Calculated properties

Formula, Symmetry, Method, Average volume per atom [Å3/atom], lab value
AlBP2, "Pmn21, No. 31", PET-OMat-S (machine-learned potential), 16, -
lanthanum ruthenium silicide (LaRu3Si2), "P6/mmm, No. 191", PET-MAD-S 1.6 (machine-learned potential), 17, LaRu3Si2 (P63/m): volume 16.55 Å³/atom (diffraction)